SnGe$_{2}$SiO$_{8}$ [C2, #5], +3% biaxial (100) strain at constant perpendicular cell length
functional: HSE06@PBE
calculated smallest direct gap: 4.762 eV

SnHf$_{3}$Se$_{4}$Te$_{4}$, sheet
functional: PBE
remark: doubtful
density of states within about 0.2 eV of the Fermi level: 0.223 states/eV per atom

InScYN$_{3}$ [P3m1, #156]
functional: r2SCAN
calculated smallest direct gap: 2.410 eV

LiH [Fm-3m], +3% uniaxial strain along [110], other dimensions held
functional: MACE-MPA-0 (machine-learned potential)
remark: without LO-TO splitting
top optical phonon: 680 cm⁻¹
expt.: unstrained LiH (Fm-3m): highest zone-centre phonon = 592.4 cm⁻¹